Calculated properties

At the r2SCAN with spin–orbit coupling level, CrRhPt₁₄ in No. 123 shows a local orbital moment on Cr for spin quantisation along the c axis of 0.110 μB, a local orbital moment on Rh for spin quantisation along the c axis of -0.003 μB, a Cr orbital moment for magnetization along [110] of 0.140 μB and a Rh orbital moment for magnetization along [110] of -0.005 μB.

At the r²SCAN level, ScRuPdGa in No. 216 shows an elastic modulus c11 of 254 GPa, an elastic modulus c12 of 125 GPa and an elastic modulus c44 of 84.3 GPa.

At the r²SCAN level, Cs₃AgF₇ in No. 127 shows a transport spin polarisation of 93 %.

According to r²SCAN, Ce(IO₃)₂F₂ in No. 33 has an E_form of -1.6 eV atom⁻¹.

According to r²SCAN, V₂FeCo₂ in No. 36 has a resistivity–mean free path product along the worst axis of 77.1 ×10⁻¹⁶ Ω m².

According to r²SCAN, Nd₅O₄(TeO₃)₂Cl₃ in No. 12 (remark: 4f levels left out) has a theoretical Eg (direct) of 4.01 eV, a theoretical Eg (with SOC) of 3.82 eV and a theoretical smallest same-k valence-to-conduction gap with SOC of 3.98 eV.

At the r²SCAN level, MgPtAuZn in F-43m shows a Pt-5d N(EF) per eV per Pt atom of 0.25, an Au-5d N(EF) per eV per Au atom of 0.067 and a Zn-3d N(EF) per eV per Zn atom of 0.006.

According to r2SCAN+rVV10, C₂₀H₁₆N₁₄Ni in No. 2 has a theoretical bandgap of 2.1 eV.

At the r²SCAN level, Pd₃AuAl₄ in No. 146 shows a color coordinate L* of 75, an a* of 1, a b* coordinate in CIELAB colour space of -6 and a C*ab of 6.

At the r2SCAN+U level, Ag₂CuNiO₄ in No. 10 shows a net spin moment of 0.1 μ_B/atom.

According to r²SCAN, C40 CrSi2 in P6222 has a bulk modulus of 216 GPa. In the lab, CrSi2 (P6222) shows a bulk modulus of 172 GPa (single crystal).

According to r²SCAN, Bi₂O₂S in No. 139 has a mean net atomic charge of Bi from Bader analysis of 1.81 e, a mean net atomic charge of O from Bader analysis of -1.24 e and a mean net atomic charge of S from Bader analysis of -1.15 e.

According to r2SCAN+rVV10 shifted to the HSE06 gap, Cs3Rb2KAs2 in P3m1 has a long-wavelength refractive index of 2.65, an optical dielectric constant of 7.00, a 589 nm refractive index of 2.42, an optical birefringence (λ → ∞) of 0.081, a birefringence (λ = 589 nm) of 1.273 and a lowest photon energy with direct absorption coefficient α_dir ≥ 1 μm⁻¹ of 0.84 eV.

According to r2SCAN+U+rVV10 shifted to the HSE06 gap, Mn₅CrO₁₂ in No. 12 has a refractive index n for 589 nm light polarised normal to (001) of 2.27, a nb(589 nm) of 2.86 and a na(589 nm) of 2.86.

According to HSE, BaUO₃ in No. 74 has a maximum absolute site-projected moment within U spheres of 1.67 μB.

According to r²SCAN, HfNiPdZn in F-43m has a Hf 5d orbital occupancy per atom of 3.2, an EF-referenced center of mass of the occupied Hf 5d partial DOS of -2.91 eV, a Ni 3d orbital occupancy per atom of 8.9, an EF-referenced center of mass of the occupied Ni 3d partial DOS of -1.96 eV, a Pd 4d orbital occupancy per atom of 9.2 and an EF-referenced center of mass of the occupied Pd 4d partial DOS of -4.04 eV.